First-principles data

ordered RuCl0.5Br2.5 (space group Amm2) by PBE+D3(BJ) → cell length a 5.799 Å, b 11.09 Å, unit cell dimension c 6.318 Å
HfLa2BaO6 (space group P21/c) by GGA-PBEsol → cell length a 5.852 Å, b 6.343 Å, unit cell dimension c 10.44 Å, theoretical density 7.079 g cm⁻³, mean distance to the closest neighbouring atom 2.185 Å, conventional-cell β 123.4 degrees
ordered Cd0.5Zn0.5Cl2 (space group C2/m) by PBE+D3(BJ) → cell length a 11.82 Å, b 3.684 Å, unit cell dimension c 6.445 Å, theoretical density 3.851 g cm⁻³, mean distance to the closest neighbouring atom 2.507 Å, conventional-cell β 100.9 degrees
ordered Sc0.5Al0.25In0.25N (space group P2/m), Sn atom occupying an Al lattice site, 1 out of 4 by GGA-PBEsol → cell length a 5.408 Å, b 3.169 Å, unit cell dimension c 5.503 Å, average distance from the dopant site to its 6 nearest neighbors 2.229 Å, volume change per atom 2.032 %
CsCl-type CoSi, Fe atom occupying a Co lattice site, 1 out of 16 by GGA-PBE → cell length a 2.785 Å, average distance from the dopant site to its 8 nearest neighbors 2.403 Å, volume change per atom 0.055 %
GaNi2Sb (space group Pmn21) by GGA-PBEsol → cell length a 3.632 Å, b 5.541 Å, unit cell dimension c 5.866 Å, theoretical density 8.689 g cm⁻³, mean distance to the closest neighbouring atom 2.419 Å, shortest interatomic contact 2.381 Å
Zn2CaAs2 (space group P-3m1), Mg atom occupying a Zn lattice site, 1 out of 12 by r²SCAN → cell length a 4.164 Å, unit cell dimension c 7.008 Å, average distance from the dopant site to its 4 nearest neighbors 2.594 Å, volume change per atom 0.966 %
NbSi6C7 (space group R3m), P atom occupying a Si lattice site (site 5 of 6), doped with 16.7% phosphorus by r²SCAN → cell length a 3.083 Å, unit cell dimension c 54.82 Å, average distance from the dopant site to its 4 nearest neighbors 1.852 Å, volume change per atom -1.355 %
ordered Hf0.5Zr0.5O2 (space group P-4m2), F atom occupying an O lattice site (next to 2 Zr), 1 out of 16 by GGA-PBE → cell length a 3.623 Å, unit cell dimension c 5.240 Å, average distance from the dopant site to its 2 nearest neighbors 2.162 Å, volume change per atom 0.678 %
InAs (space group Cmc21), Te atom occupying an As lattice site, +1.2% equibiaxial strain parallel to (11-20), Te doping level 12.5% by DFT-LDA → cell length a 4.297 Å, b 7.464 Å, unit cell dimension c 7.085 Å, average distance from the dopant site to its 4 nearest neighbors 2.853 Å, volume change per atom 2.462 %
CdI2-type PtO2 by PBE+D3(BJ) → cell length a 3.147 Å, unit cell dimension c 4.145 Å, theoretical density 10.61 g cm⁻³, mean distance to the closest neighbouring atom 2.045 Å, avg. interlayer spacing 4.145 Å [experimental value: a = 3.1, c = 4.14 Å, density = 10.2 g/cm³]
HfSe2 (space group P-3m1), P substituting for Se, under -1% of biaxial strain in the (0001) plane, 25% P by PBE+D3(BJ) → cell length a 3.678 Å, unit cell dimension c 5.847 Å, average distance from the dopant site to its 3 nearest neighbors 2.580 Å, volume change per atom -3.970 %
PtYSb (space group F-43m) by GGA-PBE → cell length a 6.620 Å [experimental value: a = 6.516 Å (diffraction)]
MoSeTe (space group R3m) by PBE+D3(BJ) → cell length a 3.395 Å, unit cell dimension c 19.72 Å, theoretical density 7.655 g cm⁻³, mean distance to the closest neighbouring atom 2.597 Å, avg. interlayer spacing 6.574 Å
spinel Cr2MgO4 by r²SCAN (remark: not the ground state) → cell length a 8.358 Å [experimental value: a = 8.319 Å (cubic spinel, powder, 300 K, X-ray diffraction)]
t-HfO2, with -2% equibiaxial strain applied parallel to (001) by GGA-PBEsol → cell length a 3.481 Å, unit cell dimension c 5.202 Å
ordered Ba0.5Sr0.5NbO3 (space group I4/mmm), N atom occupying an O lattice site, 1 out of 18 by GGA-PBEsol → cell length a 5.727 Å, unit cell dimension c 8.121 Å, average distance from the dopant site to its 2 nearest neighbors 1.958 Å, volume change per atom 0.172 %
ordered In0.4Ga0.2Al0.4P (space group Cm) by GGA-PBEsol → cell length a 6.893 Å, b 19.84 Å, unit cell dimension c 3.971 Å
ordered Mg0.5Zn0.5O (space group Cm), La atom occupying a Mg lattice site, -2% biaxial strain in the (10-10) plane (cubic {211}), 11.1% La substitution by GGA-PBE → cell length a 5.965 Å, b 3.205 Å, unit cell dimension c 5.640 Å, average distance from the dopant site to its 4 nearest neighbors 2.261 Å, volume change per atom 3.255 %
MoIn2O6 (space group P42/mnm) by GGA-PBE → cell length a 4.875 Å, unit cell dimension c 9.630 Å, theoretical density 6.117 g cm⁻³, mean distance to the closest neighbouring atom 1.984 Å, shortest interatomic contact 1.928 Å
NiBr2 (space group R-3m), In substituting for Ni, 25% In by PBE+D3(BJ) → cell length a 3.734 Å, unit cell dimension c 18.31 Å, average distance from the dopant site to its 6 nearest neighbors 2.684 Å, volume change per atom 6.269 %
TaHfTe4 (space group P2/m) by PBE+D3(BJ) → cell length a 6.498 Å, b 3.742 Å, unit cell dimension c 6.555 Å, theoretical density 9.064 g cm⁻³, mean distance to the closest neighbouring atom 2.810 Å, conventional-cell β 90.05 degrees
Cu2Na (space group Fd-3m) by r²SCAN → cell length a 7.151 Å
BaIr2P2 (space group I4/mmm) by GGA-PBEsol → cell length a 3.940 Å, unit cell dimension c 12.56 Å [experimental value: a = 3.946, c = 12.572 Å (ThCr2Si2-type tetragonal, ceramic, 300 K, powder XRD)]